DFT results

According to PBE+rVV10L, the (001) surface of ZrGeO4 (space group I41/a) (7.9 Å film) has an electron affinity of 3.7 eV.

According to DFT (LDA), the PtNiGeSi (0 1 0) surface (space group P21/m) (7.1 Å film) has a density of states within about 0.2 eV of the Fermi level of 0.522 states/eV per atom.

According to LDA+U, a zinc dopant on a lithium site (Zn_Li) (site 2 of 2) in Li4GeSiS6 (space group Cm) (1 in 12) has a net spin moment of the cell of 0.999 μB and a largest spin moment on one atom of 0.219 μB.

When MgSiN2 (wurtzite-type superstructure, orthorhombic, Pna21) is measured, the band gap is 5.6 eV (powder, X-ray absorption and emission spectroscopy). At the HSEsol level, MgSiN2 (space group R-3m) shows a computed band gap of 5.7 eV.

According to DFT-PBEsol, the CuSn4 (1 1 0) surface (space group Ccce) (8.3 Å film) has a density of states within about 0.2 eV of the Fermi level of 0.408 states/eV per atom.

At the HSE06@PBE level, a sheet of Sn3Se4S2 (space group P-1) (2 layers) shows an electron affinity of 5.0 eV.

According to revPBE, a sheet of Ti2Mo2TeSe7 (remark: doubtful) has an ionization energy of 5.3 eV.

According to PET-OMat-S+D3(BJ) (machine-learned potential), a neutral copper interstitial defect (Cu_i) in WMoS4 (space group P-6m2) (under +3% of biaxial strain in the (0001) plane, 24-atom cell, from the pure elements) has a formation energy of 0.7 eV.

At the DFT-r2SCAN level, Ir9Ag2Cu (space group Pm) shows a density of states within about 0.4 eV of the Fermi level of 0.947 states/eV per atom.

At the DFT (LDA) level, the SbAs (11-20) surface (space group R3m) (6.1 Å film) shows an electron affinity of 4.5 eV.

At the CHGNet 0.3.0 (machine-learned potential) level, a neutral P vacancy in P (space group Cmce) (48-atom cell, from the pure elements) (remark: doubtful: it includes the strain energy of another functional's geometry) shows a formation energy of 0.3 eV.

At the DFT-PBEsol level, the Ru2ZnSi (1 1 0) surface (space group P4/mmm) (6.2 Å film) shows a density of states within about 0.2 eV of the Fermi level of 1.051 states/eV per atom.

According to DFT-PBEsol, Fe2Pt3Ni3 (space group Pmm2) has a density of states within about 0.4 eV of the Fermi level of 0.917 states/eV per atom, a spin polarisation near the Fermi level of -47.97 % and a largest spin moment on one atom of 3.029 μB.

According to rev-vdW-DF2, a neutral Li vacancy in LiGa (space group Fd-3m) (32-atom cell, Li-rich) (remark: doubtful: it includes the strain energy of another functional's geometry) has a formation energy of -0.3 eV.

At the DFT-PBEsol level, MgC4H4O4 (space group C2) shows a lattice constant a of 7.825 Å, a lattice constant b of 6.094 Å and a lattice constant c of 6.336 Å.

According to BLYP, the W2MoSi6 (1 0 0) surface (space group Fmmm) (9.1 Å film) (remark: doubtful: it includes the strain energy of another functional's geometry) has a surface energy of 1.5 J/m2.

According to DFT (LDA), the HfSnO4 (0 1 0) surface (space group Cmmm) (10.2 Å film) has an ionization energy of 7.3 eV.

According to DFT-PBEsol, a bismuth dopant on a molybdenum site (Bi_Mo) in 2H-MoS2 (space group P63/mmc) (1 in 8) (remark: doubtful) has a net spin moment of the cell of 0.000 μB and a largest spin moment on one atom of 0.000 μB.

According to r²SCAN+rVV10, a sheet of Sn2S3Se (space group Cm) (3 layers) (remark: doubtful) has an ionization energy of 6.3 eV.

At the DFT-PBE level, WMoGe2Si2 (space group Cm) shows a lattice constant a of 8.722 Å, a lattice constant b of 3.281 Å and a lattice constant c of 6.562 Å.

At the rev-vdW-DF2 level, a neutral tantalum vacancy (V_Ta) in TaMoSSe3 (space group P3m1) (24-atom cell) shows a density of states within about 0.4 eV of the Fermi level of 0.245 states/eV per atom.

According to PBE+D4, In2AlP3 (space group P1) has a mean electron effective mass of 0.11 m_e.

Measurements on CdSe (hexagonal, P63mc) find an electron affinity of 4.95 eV. At the DFT-PBEsol level, the zinc-blende CdSe (1 1 0) surface (space group F-43m) (8.6 Å film) shows an electron affinity of 4.4 eV.

According to DFT (LDA), a sheet of Hf3S5Se (remark: doubtful) has an electron affinity of 5.5 eV.

At the DFT-PBEsol level, the CoNiSi4 (11-20) surface (space group R-3m) (5.7 Å film) shows a density of states within about 0.2 eV of the Fermi level of 0.584 states/eV per atom.

According to PET-MAD-S 1.6 (machine-learned potential), a tantalum dopant on a molybdenum site (Ta_Mo) in WMoN2 (space group P63/mmc) (1 in 8) has a substitution energy of -1.3 eV.

In experiments on undoped PbS0.5Se0.5 (alloy, Fm-3m), the band gap is 0.33 eV (300 K). According to DFT-PBE, an indium dopant on a lead site (In_Pb) in Pb2SSe (space group R-3m) (1 in 14) has a computed widest gap near the Fermi level of 0.611 eV and a computed gap between filled and empty levels of 0.000 eV.

According to DFT-PBE, GeNiSi (space group F-43m) has a lattice constant a of 5.609 Å, a density of 6.000 g/cm³, a mean distance to the nearest neighbour of 2.429 Å and a shortest distance between two atoms of 2.429 Å.

As measured, AgCl (Fm-3m) has a band gap of 3.27 eV (indirect). At the PBE+D3(BJ) level, rock-salt AgCl (space group Fm-3m) shows a computed widest gap near the Fermi level of 0.902 eV and a computed gap between filled and empty levels of 0.902 eV.

According to DFT-PBE, a (1 1 0) slab of white tin (Sn) (6.3 Å film) has a mean distance to the nearest neighbour of 3.018 Å, a distance between the film's outermost nuclei of 4.028 Å and a shortest distance between two atoms of 3.018 Å.

At the DFT-PBEsol level, a neutral Fe vacancy in YScFe4 (space group F-43m) (24-atom cell, from the pure elements) shows a formation energy of 2.4 eV.

According to DFT-PBE, the (001) surface of CrB-type CaSi (space group Cmcm) (3.9 Å film) has a density of states within about 0.2 eV of the Fermi level of 1.225 states/eV per atom.